Formula; Space group; Case; Functional; Remark; Result; observed
Mg3NF3; #221; -; DFT (r2SCAN); -; incompressibility 123 GPa; -
Mg3RhGa2; Immm; +2% uniaxial strain along [100]; hybrid DFT (HSE06); doubtful: it relaxed to a cell whose proportions differ from the given one's by over 8%; theoretical bandgap energy 0.00 eV; -
ordered Cs0.75K0.25HO; #1; -; DFT-PBEsol; doubtful: it relaxed to a cell whose proportions differ from the given one's by over 8%; V/N 16.7 Å³/atom; -
GeBi2SeTe3; #160; -; ωB97X; doubtful; theoretical bandgap energy 4.16 eV; -
K4H3F; #139; at p = 3 GPa; DFT (r2SCAN); -; relative volume change -11.97 %; -
manganese chromium selenide (MnCr2Se4); #2; -3% biaxial (001) strain at constant perpendicular cell length; DFT (LDA); -; largest local spin magnetic moment μ_spin 4.032 μ_B; -
Si5C; #156; biaxial ε∥ = -0.8%, (0001) plane; DFT-PBEsol; without LO-TO splitting; maximum zone-center phonon frequency (no LO-TO splitting) 716 1/cm; -
intermetallic PtRh3; #65; -; DFT (r2SCAN); -; "electronic density of states near the Fermi level (within about 0.2 eV) 1.441 states/eV per atom; mean Fermi speed 4.222 10⁵ m/s; orientationally averaged unscreened plasma frequency 8.988 eV; direction-averaged ρλ 3.573 10⁻¹⁶ Ω m²"; -
barium palladium phosphide (Ba2Pd3P); #25; -; PET-OMat-S (machine-learned potential); -; V/N 26.0 Å³/atom; -
tin silicide (SnSi5); #119; [001] axis strained uniaxially by +3%; WC; -; V/N 22.7 Å³/atom; -
intermetallic Ba3Li2Zn; #123; -; DFT (LDA); -; electronic density of states near the Fermi level (within about 0.2 eV) 1.165 states/eV per atom; -
marcasite-type FeSe2; #58; biaxial ε∥ = +2%, (010) plane; DFT-PBEsol; -; "softest optical mode frequency at q = 0 (negative if unstable) 146.2 1/cm; lattice thermal conductivity at 300 K, averaged over x, y and z 23.11 W m⁻¹ K⁻¹; isotopically pure lattice thermal conductivity κ_pure at 300 K, averaged over x, y and z 27.09 W m⁻¹ K⁻¹"; unstrained FeSe2 (Pnnm): thermal conductivity 7.96 W/(m K) (polycrystal, 99.7% dense, 300 K, less the electrons' part, laser flash)
CsRbK2I4; P2/m; -; BEEF-vdW; without LO-TO splitting; maximum zone-center phonon frequency (no LO-TO splitting) 108 1/cm; -
strontium nickel silicide (SrNiSi); #129; biaxial ε∥ = -0.5%, (001) plane; DFT (r2SCAN); -; softest optical mode frequency at q = 0 (negative if unstable) 84.79 1/cm; -
cobalt aluminum silicide (Co2AlSi2); #164; biaxial ε∥ = +0.75%, (10-10) plane; PET-OMat-S (machine-learned potential); -; softest optical mode frequency at q = 0 (negative if unstable) 192.7 1/cm; -
Pd2InHf; P4/mmm; on the lattice of Pd2InAl; WC+SOC; -; "electronic density of states near the Fermi level (within about 0.2 eV) 0.681 states/eV per atom; mean Fermi speed 4.542 10⁵ m/s"; -
orthorhombic Sb2Se3; -; -; r2SCAN+rVV10; -; theoretical bandgap energy 1.10 eV; band gap 1.2 eV (orthorhombic, 0 K, approximate)
ordered Ba2In0.5Ga2.5Si; #44; -; GAM; -; electronic density of states near the Fermi level (within about 0.4 eV) 0.673 states/eV per atom; -
strontium iridium gallium nitride (Sr2IrGaN); #123; -; DFT (LDA); -; electronic density of states near the Fermi level (within about 0.2 eV) 0.527 states/eV per atom; -
intermetallic TaAu; #11; using the VAu cell parameters; DFT (r2SCAN); -; softest optical mode frequency at q = 0 (negative if unstable) 69.31 1/cm; -
ordered BeSe0.5Te0.5; #122; +2.25% biaxial (100) strain at constant perpendicular cell length; DFT (r2SCAN); -; "softest optical mode frequency at q = 0 (negative if unstable) 115.8 1/cm; average electronic part of the relative permittivity 6.256; static refractive index n(0) averaged over directions 2.501"; -
MgSiO3; #161; at p = 1.5 GPa; DFT (r2SCAN); -; "cell parameter a 4.816 Å; c lattice constant 12.40 Å; mass density 4.015 g/cm3; nearest-neighbor distance averaged over all atoms 1.801 Å; minimum first-shell coordination distance d_min of Si 1.754 Å; maximum first-shell bond length around silicon 1.854 Å"; MgSiO3 (enstatite, Pbca) at ambient pressure: density 3190 kg/m³
ordered PbS0.5Te0.5; #31; -; rVV10; -; V/N 32.3 Å³/atom; -
ordered AlP0.8As0.2; #119; [100] axis strained uniaxially by -2.4%; DFT (r2SCAN); -; "softest optical mode frequency at q = 0 (negative if unstable) 90.05 1/cm; lattice thermal conductivity at 300 K, averaged over x, y and z 53.24 W m⁻¹ K⁻¹; lattice thermal conductivity perpendicular to the c axis at 300 K 63.17 W m⁻¹ K⁻¹; isotopically pure lattice thermal conductivity κ_pure at 300 K, averaged over x, y and z 53.24 W m⁻¹ K⁻¹"; -